Computed values

[r²SCAN] cubic FeOsTi2 (space group Fm-3m, #225): volume = 13.8 Å³/atom
[PBE] trigonal BiO4V (space group P3_121, #152): volume = 18.4 Å³/atom [measured: BiO4V (Pbcn): volume 13.51 Å³/atom (diffraction)]